{"formula": "Rh2RuYB", "sg": "#123", "xc": "r²SCAN", "bulk modulus [GPa]": 201}
{"formula": "BaYPd2P2", "sg": "P-3m1", "xc": "r²SCAN", "bulk modulus [GPa]": 94}
{"formula": "Péligot's salt (CrKO3Cl)", "xc": "r²SCAN", "bulk modulus [GPa]": 16}
{"formula": "CrPSe3S", "sg": "#12", "xc": "r2SCAN+rVV10", "bulk modulus [GPa]": 29}
{"formula": "YNb2Pd9", "sg": "I4/mmm", "xc": "r²SCAN", "bulk modulus [GPa]": 178}
{"formula": "Au5Mg4Ge", "sg": "#123", "xc": "r²SCAN", "bulk modulus [GPa]": 95}
{"formula": "4H-Au", "sg": "P63/mmc", "xc": "r²SCAN", "bulk modulus [GPa]": 154, "lab value": "Au (fcc, Fm-3m): bulk modulus 173.2 GPa (293 K)"}
{"formula": "MoSnMgO6", "sg": "#102", "xc": "r²SCAN", "bulk modulus [GPa]": 173}
{"formula": "Nb2CuO6", "sg": "#2", "xc": "r²SCAN", "bulk modulus [GPa]": 110}
{"formula": "Ca4Ir8P7", "sg": "P21/m", "xc": "r²SCAN", "bulk modulus [GPa]": 174}
{"formula": "B13C2", "sg": "#166", "xc": "r²SCAN", "bulk modulus [GPa]": 230, "lab value": "bulk modulus 239 GPa (trigonal boron carbide, ordered, single crystal, 293 K, single-crystal XRD in diamond anvil cell)"}
{"formula": "Al4Mg", "sg": "#71", "xc": "r²SCAN", "bulk modulus [GPa]": 74}
{"formula": "C12H6N18ORb2", "sg": "#15", "xc": "r2SCAN+rVV10", "bulk modulus [GPa]": 20}
{"formula": "PdCu2", "sg": "I4/mmm", "xc": "r²SCAN", "bulk modulus [GPa]": 171}
{"formula": "Hg2Ge2AsP3", "sg": "#5", "xc": "r²SCAN", "bulk modulus [GPa]": 71}
{"formula": "K2ZrF6", "sg": "C2/c", "xc": "r²SCAN", "bulk modulus [GPa]": 47}
{"formula": "NiCo7Si16", "sg": "#225", "xc": "r²SCAN", "bulk modulus [GPa]": 196}
{"formula": "BaNaB9O15", "sg": "#161", "xc": "r²SCAN", "bulk modulus [GPa]": 50}
{"formula": "MnPd14Sb", "sg": "P4/mmm", "xc": "r²SCAN", "bulk modulus [GPa]": 175}
{"formula": "Al2Ba3Se6", "sg": "#15", "xc": "r2SCAN+rVV10", "bulk modulus [GPa]": 34}
{"formula": "WAlO4", "sg": "#12", "xc": "r2SCAN+U", "bulk modulus [GPa]": 265}
{"formula": "In2CrV3C2", "sg": "#156", "xc": "r²SCAN", "bulk modulus [GPa]": 143}
{"formula": "double perovskite ReDyBa2O6", "xc": "r²SCAN", "bulk modulus [GPa]": 157}
{"formula": "BiAu2Ho5", "sg": "#140", "xc": "r²SCAN", "bulk modulus [GPa]": 69}